Computed values

DFT-r2SCAN run on Al2PSb [R3m, No. 160], at 2 GPa finished: V/N = 24 Å^3/atom
HSE12s run on Ir5Pt [Cmmm], +2% biaxial strain in the (001) plane finished: V/N = 14 Å^3/atom
DFT-r2SCAN run on GaAlN2 [P4/mmm, No. 123], +3% uniaxial strain along [100] finished: V/N = 9 Å^3/atom
PET-MAD-S 1.6 (machine-learned potential) run on CdZn4SeTe4 [R3m, No. 160], +2.4% biaxial strain in the (10-10) plane finished: V/N = 29 Å^3/atom
DFT-r2SCAN run on SrCa2SnO [P4/mmm, No. 123] finished: V/N = 24 Å^3/atom
DFT-PBEsol run on B3 beryllium telluride finished: V/N = 22 Å^3/atom
DFT-r2SCAN run on Y2Lu2O [P4/mmm, No. 123] finished: V/N = 23 Å^3/atom
DFT-HSE06 run on Zr3TiIn2C2 [P3m1, No. 156] finished: V/N = 17 Å^3/atom
DFT-r2SCAN run on Au3Pt [I4/mmm, No. 139] finished: V/N = 17 Å^3/atom
r²SCAN+SOC run on Fr2ZnF5 [P4/mmm] finished: V/N = 23 Å^3/atom
PET-OMAD-S (machine-learned potential) run on Ga4PAs2Sb [P-42m, No. 111] finished: V/N = 23 Å^3/atom
r²SCAN-L run on In8P4As3Sb [P3m1, No. 156] finished: V/N = 28 Å^3/atom
MACE-MPA-0 (machine-learned potential) run on La2PdZnAs2O2 [P-4m2] finished: V/N = 18 Å^3/atom
r²SCAN+SOC run on tantalum disilicide [Cmcm, No. 63] finished: V/N = 15 Å^3/atom; vs measured: TaSi2 (P6422): volume 14.47 Å³/atom (diffraction)
DFT-r2SCAN run on ZrCu2Ga2 [I4/mmm] finished: V/N = 15 Å^3/atom
DFT-HSE06 run on In2Ga3SbAs4 [R3m, No. 160] finished: V/N = 26 Å^3/atom